Calculated properties

[LAK] fluorite-type NiSi2: D(E) averaged from about 0.2 eV below to about 0.2 eV above E_F = 0.272 states/eV per atom, mean Fermi velocity ⟨v_F⟩ = 6.670 10⁵ m/s
[EAM (force field)] Fe2Co3Pt3 (space group P4mm, #99), +1% uniaxial strain along [100]: strain energy = 0.395 meV atom⁻¹, σ_uniaxial (tensile > 0) = 1.025 GPa
[DFT-PBEsol] AlN, +1% biaxial strain in the (0001) plane: lowest q = 0 optical phonon frequency ν_opt (minus sign if imaginary) = 239.5 cm⁻¹, one-third of the trace of the high-frequency dielectric tensor = 4.589 [observed: unstrained AlN (P63mc): electronic permittivity = 4.6]
[DFT-PBE] MnFe2 (space group Fmmm), +1.6% biaxial strain in the (010) plane: d_max from Fe to its first coordination shell = 2.505 Å, ε_⊥ (normal to the (010) plane) = -1.380 %
[DFT-PBEsol] tetragonal NbRu, at 6 GPa: theoretical band gap E_g = 0.00 eV
[DFT-PBE] ordered Sn0.25Ge0.5Si0.25O2 (space group Pmmm, #47): d_max from O to its first coordination shell = 1.990 Å
[PET-MAD-S 1.6 (machine-learned potential)] HfTaSi2 (space group Pmmm) (remark: without LO-TO splitting): highest Γ-point phonon frequency = 372 cm⁻¹
[GFN1-xTB (tight binding)] GeSi5 (space group I-4m2), -1.5% biaxial strain in the (110) plane: theoretical lowest direct bandgap = 0.370 eV
[WC] 15R-SiC (space group R3m), -0.5% uniaxial strain along [0001]: electron effective mass = 0.35 m_0 [observed: unstrained SiC (15R, R3m): electron mass = 1 m_e]
[MACE-MPA-0 (machine-learned potential)] InBPSb (space group Pmm2, #25) (remark: without LO-TO splitting): highest Γ-point phonon frequency = 474 cm⁻¹
[DFT-PBEsol] Co2NiAl (space group C2/m): cell volume per atom = 11.0 A^3/atom
[DFT-PBEsol] orthorhombic WSnO4, +2% biaxial strain in the (100) plane: cell volume per atom = 14.0 A^3/atom [observed: unstrained WSnO4 (Pnna): volume = 13.65 Å³/atom (diffraction)]
[DFT-r2SCAN] Na3BN2 (space group P21/c), +1.6% biaxial strain in the (100) plane: cell volume per atom = 13.8 A^3/atom [observed: unstrained Na3BN2 (P21/c): volume = 13.87 Å³/atom (diffraction)]
[DFT (LDA)] GeSb2Se2Te2, sheet: average nearest-neighbor distance = 2.850 Å, thickness d from the bottommost to the topmost atom = 10.32 Å, cell length a = 4.055 Å, mean bond length between the Ge site and its 6 nearest neighbours = 2.895 Å
[DFT-PBEsol] SrNbO3 (space group Imma): D(E) averaged from about 0.2 eV below to about 0.2 eV above E_F = 0.262 states/eV per atom, energy per atom referenced to the Pm-3m structure = -6.44 meV atom⁻¹
[WC] layered perovskite Cs3Sb2Br9: lowest q = 0 optical phonon frequency ν_opt (minus sign if imaginary) = 18.27 cm⁻¹